DFT results

paraelectric LiNbO3 [R-3c], at 12 GPa by PET-OMAD-S (machine-learned potential) => average volume per atom 9.9 Å3/atom [experimental value: LiNbO3 (R-3c) at ambient pressure: volume 10.29 Å³/atom (diffraction)]
Na2K3Cl5 [Immm, #71], ε_[010] = +0.5%, uniaxial by PET-MAD-S 1.6 (machine-learned potential) => average volume per atom 27.5 Å3/atom